Calculated properties

tungsten lead oxide (WPbO4) (Pnna, No. 52)
functional: GGA-PBEsol
average electron effective mass: 3.08 mₑ

GeSi2N4 (Pm, No. 6), (100)-plane biaxial strain: -3.6%
functional: GFN1-xTB (tight binding)
computed lowest direct bandgap: 4.165 eV

hafnium vanadium sulfide (HfVS4) (I-4m2, No. 119), P = 5 GPa
functional: LDA
net spin moment: 0.0 μ_B/atom

Hf2ZrVSe8 (P-3m1), +2% biaxial strain in the (0001) plane, other dimensions held
functional: PBE+D3(BJ)
net spin moment: 0.1 μ_B/atom

intermetallic Mn2Co3Ni3 (P-4m2, No. 115), +2% strain along [001], no Poisson relaxation
functional: GGA-PBEsol
density of states N(E) averaged over approximately E_F ± 0.2 eV: 1.481 states/eV per atom
spin polarisation of the electronic states near the Fermi level: 11.48 %
maximum local spin moment: 2.788 μ_B

holmium iron rhodium boride (Ho8FeRh4B12) (C2/m, No. 12)
functional: GGA-PBE
lattice parameter a: 27.98 angstrom
unit-cell edge length b: 3.604 angstrom
cell length c: 7.221 angstrom
β (conventional cell): 103.9 °

ordered Sc0.4In0.4Al0.2N (R3m, No. 160), (0001)-plane biaxial strain: +2.4%
functional: LDA
strain energy: 17.77 meV atom⁻¹
half-trace of the in-plane stress tensor (compression negative): 10.77 GPa

B4PN3 (P-43m, No. 215)
functional: GGA-PBEsol
bulk modulus K: 290 GPa

TiSiC2 (P3m1), -2% uniaxial strain along [0001]
functional: GGA-PBE
lattice parameter a: 3.217 angstrom
cell length c: 10.44 angstrom
crystal density: 3.549 g/cm^3
average nearest-neighbor distance: 1.935 angstrom
minimum first-shell coordination distance d_min of Si: 1.882 angstrom
maximum first-shell bond length around silicon: 1.947 angstrom

InBN2 (P-62m, No. 189)
functional: LDA
remark: doubtful: it includes the strain energy of another functional's geometry
heat of formation: -0.3 eV atom⁻¹

GaAlSe3 (R-3)
functional: GGA-PBE
heat of formation: -0.6 eV atom⁻¹

niobium zirconium titanium silicide (NbZrTi2Si4) (Pmmm, No. 47), uniaxial [001] strain of +1.6%
functional: PET-OMAD-S (machine-learned potential)
strain energy: 1.934 meV atom⁻¹
uniaxial normal stress (compression negative): 2.524 GPa

tetragonal BaTiO3 (P4mm, No. 99)
functional: PBEsol+U
remark: doubtful
volume: 13 Å3/atom
measured: volume 12.86 Å³/atom (diffraction)

titanium molybdenum carbide (TiMoC2) (P4/mmm, No. 123)
functional: r²SCAN
volume: 10 Å3/atom

intermetallic Mg2Pd (P6222, No. 180)
functional: PET-OMat-S (machine-learned potential)
G_H: 24.88 GPa
Young's modulus (Voigt–Reuss–Hill average): 66.23 GPa
elastic constant C11: 110.1 GPa
elastic constant C12: 47.24 GPa
elastic constant C13: 39.45 GPa
elastic constant C33: 114.7 GPa

fluorite-type AuAl2
functional: PW91+SOC
volume: 18 Å3/atom
measured: volume 18.00 Å³/atom (diffraction)

scandium gallium oxide (Sc3GaO6) (R3, No. 146)
functional: WC
computed band gap E_g: 4.3 eV

NbWS2Se2 (P3m1, No. 156)
functional: PBE+D3(BJ)
heat of formation: -0.9 eV atom⁻¹

Mg3Cd5S7Se (P3m1)
functional: MACE-MPA-0 (machine-learned potential)
volume: 26 Å3/atom

ordered Ga0.625Al0.375As0.5Sb0.5 (Cm, No. 8), uniaxial [100] strain of +1%
functional: SevenNet-l3i5 (machine-learned potential)
strain energy: 0.564 meV atom⁻¹
uniaxial normal stress (compression negative): 0.677 GPa

ordered SrZr0.5Ti0.5O3 (I4/m, No. 87), uniaxial [001] strain of -1%
functional: r²SCAN
lowest optical phonon frequency at Γ (imaginary shown as negative): -60.14 1/cm
direction-averaged optical dielectric constant: 4.833
long-wavelength refractive index n_∞ averaged over polarisation directions: 2.198
optical anisotropy Δn (n_e − n_o): 0.022

strontium nickel boride (Sr5Ni14B10) (Fmmm, No. 69)
functional: GGA-PBE
maximum local spin moment: 0.000 μ_B

lanthanum lutetium aluminum oxide (LaLuAl2O6) (I-42m, No. 121), (100)-plane biaxial strain: -2.4%
functional: PET-OMat-S (machine-learned potential)
volume: 10 Å3/atom

Ge2SbInTe5 (P3m1, No. 156)
functional: HSE06@PBE
computed lowest direct bandgap: 0.772 eV